First-principles data

MnNiS2O8 (P-3m1) | DFT-HSE06 | atomic volume: 12 Å^3/atom
Pt$_2$B (Pnnm), at 16 GPa | DFT-PBEsol | atomic volume: 12 Å^3/atom
In5C3N (P63mc), -1.5% biaxial strain in the (10-10) plane | PET-OMAD-S (machine-learned potential) | atomic volume: 16 Å^3/atom
HgPbTe$_2$ (C2/m) | MACE-MPA-0 (machine-learned potential) | atomic volume: 32 Å^3/atom
YB$_2$C (Pmma) | DFT-PBEsol | atomic volume: 11 Å^3/atom
C$_8$H$_6$BrN$_3$O$_2$ (P$\bar{1}$) | rVV10 | atomic volume: 11 Å^3/atom [experiment: volume = 11.27 Å³/atom (298 K, diffraction)]
Ga7P6Sb (Cm) | DFT-r2SCAN | atomic volume: 21 Å^3/atom
NbWGe2Si2 (C2/m), -0.8% biaxial strain in the (001) plane | DFT (LDA) | atomic volume: 14 Å^3/atom